AlGa3N5PSc2 (space group P3, no. 143) was studied in GGA-PBEsol, where its volume equals 13.2 Å³/atom.

Within r²SCAN, K8O12SiSn3 (space group Pm, no. 6) is found to have a volume of 16.6 Å³/atom.

AlAs2In2P (space group Imm2, no. 44) was studied in r²SCAN, where its volume equals 25.5 Å³/atom.

As measured, PtAl2 (Fm-3m) has a volume of 17.20 Å³/atom (diffraction). fluorite-type PtAl2 (space group Fm-3m) was studied in GGA-PBEsol, where its volume equals 17.1 Å³/atom.

Within r²SCAN, S2SnSr (space group P2_1/c, no. 14) is found to have a volume of 26.7 Å³/atom.

Within PET-OMAD-S+D3(BJ) (machine-learned potential), BiSb3Se2Te4 (space group Pm) is found to have a volume of 28.5 Å³/atom.

Within GGA-PBEsol, CuScSi (space group P-62m, no. 189) is found to have a volume of 15.1 Å³/atom.

AlGaN3Sc (space group Imm2, no. 44) was studied in PET-OMat-S (machine-learned potential), where its volume equals 10.0 Å³/atom.

Within rigid-ion Morse (force field), rock-salt BaO (space group Fm-3m, no. 225) is found to have a volume of 20.8 Å³/atom.

Experiment gives SiO2 (C2221) a volume of 15.08 Å³/atom (diffraction). Within MACE-MPA-0 (machine-learned potential), SiO2 (space group C2221) is found to have a volume of 15.8 Å³/atom.

Cd6SSe2Te3 (space group Cm, no. 8) was studied in GGA-PBE, where its volume equals 32.2 Å³/atom.

Al2AsSb (space group R3m, no. 160) was studied in SevenNet-0 (machine-learned potential), where its volume equals 26.6 Å³/atom.

As measured, O3SrTi (Pm-3m) has a volume of 11.91 Å³/atom (diffraction). O3SrTi (space group R3m, no. 160) was studied in PET-MAD-S 1.6 (machine-learned potential), where its volume equals 12.0 Å³/atom.

Within PET-OMat-S+D3(BJ) (machine-learned potential), In2SSe (space group R3m, no. 160) is found to have a volume of 27.8 Å³/atom.

Si4TiV (space group F222, no. 22) was studied in r²SCAN, where its volume equals 13.2 Å³/atom.

SSeW (space group R3m, no. 160) was studied in PBE+D3(BJ), where its volume equals 18.6 Å³/atom.

In experiments on GeS (Pnma), the volume is 20.48 Å³/atom (diffraction). Within GGA-PBEsol, cubic GeS (space group Fm-3m, no. 225) is found to have a volume of 19.0 Å³/atom.

Within GGA-PBE, GeO4Si (space group Cmmm, no. 65) is found to have a volume of 8.9 Å³/atom.

Within GGA-PBE, AgCoFe2 (space group Pmmm, no. 47) is found to have a volume of 13.3 Å³/atom.

Within GGA-PBEsol, MgNiO2 (space group P4/mmm, no. 123) is found to have a volume of 8.9 Å³/atom.

LiNaS (space group F-43m, no. 216) was studied in GGA-PBE, where its volume equals 20.0 Å³/atom.

Within r²SCAN, Al4P3As (space group R3m) is found to have a volume of 21.1 Å³/atom.

Mg3Bi (space group Pm-3m) was studied in PET-MAD-S 1.6 (machine-learned potential), where its volume equals 23.9 Å³/atom.

As measured, Na2ZnGeO4 (Pc) has a volume of 13.26 Å³/atom (diffraction). Within GGA-PBE, Na2ZnGeO4 (space group C2/m) is found to have a volume of 10.8 Å³/atom.

Within MACE-MPA-0 (machine-learned potential), C3Nb4 (space group R3m, no. 160) is found to have a volume of 12.6 Å³/atom.

SnS2 (space group Fd-3m) was studied in r²SCAN, where its volume equals 23.7 Å³/atom.

Within GGA-PBEsol, Ga4Ge3Li4Si (space group P-43m, no. 215) is found to have a volume of 17.5 Å³/atom.

Within GGA-PBEsol, SrEuSi3Ge (space group Imm2) is found to have a volume of 21.5 Å³/atom.

In experiments on AsGa (F-43m), the volume is 22.59 Å³/atom (diffraction). Within MACE-MPA-0+D3(BJ) (machine-learned potential), wurtzite AsGa (space group P6_3mc, no. 186) is found to have a volume of 22.9 Å³/atom.

CdZnSe2 (space group P3m1) was studied in PET-MAD-S 1.6 (machine-learned potential), where its volume equals 25.7 Å³/atom.

Within GGA-PBEsol, Au4BiGa2SbSn4 (space group P-42m, no. 111) is found to have a volume of 23.9 Å³/atom.

Within r2SCAN+rVV10, Ge4SSe3 (space group Pm, no. 6) is found to have a volume of 23.1 Å³/atom.